Formula	Symmetry	Case	Theory	Result	lab value
MnTe	P63/mmc	-1% biaxial strain in the (0001) plane	DFT-r2SCAN	computed bandgap energy 0.0 eV	MnTe (P63/mmc): band gap = 1.3 eV (roughly, an indirect gap, at liquid-helium temperature, on a bulk sample)
CrP₂V	Imm2	-	MACE-MPA-0 (machine-learned potential)	G_VRH 103.3 GPa; Hill Young's modulus EH 256.1 GPa; νH 0.239; polycrystalline longitudinal elastic wave velocity vl 7.488 km s⁻¹; polycrystalline transverse sound velocity 4.384 km s⁻¹; Debye temperature (elastic) 619.8 K	-
ordered SrZr₀.₅Ti₀.₅O₃	Amm2	under 8 GPa pressure	DFT-PBEsol	computed bandgap energy 2.5 eV	-
Fe₅O₈P	C2	-	PBE+U	net magnetization 0.0 μ_B/atom	-
Co3Cu2	P3m1	+1% biaxial strain in the (0001) plane	PET-OMat-S (machine-learned potential)	volume 11 Å³/atom	-
MoO₉W₂	Cmmm	-	DFT-PBE	computed Eg^dir 0.993 eV	-
Zn2SnGeO6	C2/m	-	rigid-ion Morse (force field)	volume 11 Å³/atom	-
cadmium monoxide	Fm3̄m	-	SevenNet-l3i5 (machine-learned potential)	ΔEf -1.0 eV/atom	formation enthalpy = -258.2 kJ/mol (monteponite)